Simulation summary

- tetragonal FePd3Cu3Al (P-4m2): EAM (force field) arithmetic mean of the Voigt and Reuss shear moduli 37.05 GPa, aggregate Young's modulus Y (VRH) 102.0 GPa, C11 163.4 GPa, C12 123.9 GPa, C13 127.1 GPa, C33 159.3 GPa
- cubic AlSb (F-43m): PBEsol+D3(BJ) arithmetic mean of the Voigt and Reuss shear moduli 28.81 GPa, aggregate Young's modulus Y (VRH) 74.15 GPa, C11 84.14 GPa, C12 44.86 GPa, C44 37.25 GPa; vs observed: shear modulus 31.9 GPa, Young's modulus 83 GPa (polycrystal, 298 K), C11 87.7 GPa, C12 43.4 GPa (single crystal, 300 K), C44 41.55 GPa (sphalerite, 300 K, ultrasonic wave propagation)
- tetragonal ThIn4C4 (I4/m): PET-OMat-S (machine-learned potential) arithmetic mean of the Voigt and Reuss shear moduli 40.69 GPa, aggregate Young's modulus Y (VRH) 108.7 GPa, C11 180.1 GPa, C12 108.2 GPa, C13 37.03 GPa, C33 266.8 GPa
- tetragonal Mn2CoPdNi12 (I4/mmm): PET-OMat-S (machine-learned potential) arithmetic mean of the Voigt and Reuss shear moduli 86.00 GPa, aggregate Young's modulus Y (VRH) 222.9 GPa, C11 324.2 GPa, C12 77.35 GPa, C13 147.6 GPa, C33 244.9 GPa
- rhombohedral PdCo3GeSi3 (R3): PET-OMat-S (machine-learned potential) arithmetic mean of the Voigt and Reuss shear moduli 71.79 GPa, aggregate Young's modulus Y (VRH) 190.3 GPa, C11 276.6 GPa, C12 132.7 GPa, C13 129.3 GPa, C33 297.2 GPa
- rhombohedral TaSi4C5 (R3m): SevenNet-0 (machine-learned potential) arithmetic mean of the Voigt and Reuss shear moduli 97.13 GPa, aggregate Young's modulus Y (VRH) 251.2 GPa, C11 349.4 GPa, C12 127.6 GPa, C13 119.5 GPa, C33 392.0 GPa
- orthorhombic TaCoCu (Imma): PET-OMat-S (machine-learned potential) arithmetic mean of the Voigt and Reuss shear moduli 81.32 GPa, aggregate Young's modulus Y (VRH) 213.4 GPa, polycrystalline Poisson's ratio ν (Hill average) 0.312, longitudinal sound velocity v_l (polycrystalline) 4.833 km s⁻¹, aggregate shear-wave velocity V_S 2.527 km s⁻¹, Debye temperature Θ_D from the average sound velocity 356.2 K
- trigonal BaSr2O3 (P-3m1): rigid-ion Morse (force field) arithmetic mean of the Voigt and Reuss shear moduli 36.64 GPa, aggregate Young's modulus Y (VRH) 93.37 GPa, C11 113.9 GPa, C12 39.00 GPa, C13 52.96 GPa, C33 102.5 GPa
- monoclinic ordered Ga0.875Al0.125P0.375As0.625 (Pm): PET-OMAD-S (machine-learned potential) arithmetic mean of the Voigt and Reuss shear moduli 39.22 GPa, aggregate Young's modulus Y (VRH) 99.15 GPa
- Sc2PtPdBi2 (R3m): DFT (PBE) (remark: doubtful) arithmetic mean of the Voigt and Reuss shear moduli 37.40 GPa, aggregate Young's modulus Y (VRH) 98.83 GPa, C11 144.5 GPa, C12 66.79 GPa, C13 64.70 GPa, C33 147.8 GPa
- Mg2SnPCl3 (P4/mmm): SevenNet-l3i5 (machine-learned potential) arithmetic mean of the Voigt and Reuss shear moduli 26.38 GPa, aggregate Young's modulus Y (VRH) 69.31 GPa, C11 112.9 GPa, C12 35.47 GPa, C13 34.80 GPa, C33 122.9 GPa
- zinc-blende CdTe (F-43m): Stillinger-Weber (force field) arithmetic mean of the Voigt and Reuss shear moduli 19.92 GPa, aggregate Young's modulus Y (VRH) 51.71 GPa, E − E_WZ -0.01 meV/atom, polycrystalline Poisson's ratio ν (Hill average) 0.298, longitudinal sound velocity v_l (polycrystalline) 3.435 km s⁻¹, aggregate shear-wave velocity V_S 1.843 km s⁻¹; vs observed: shear modulus 13.9 GPa (polycrystal), Young's modulus 36.52 GPa (cubic), Poisson's ratio 0.4, longitudinal speed of sound 3.4 km/s (zincblende, 300 K), transverse speed of sound 1.7 km/s (zincblende, 300 K)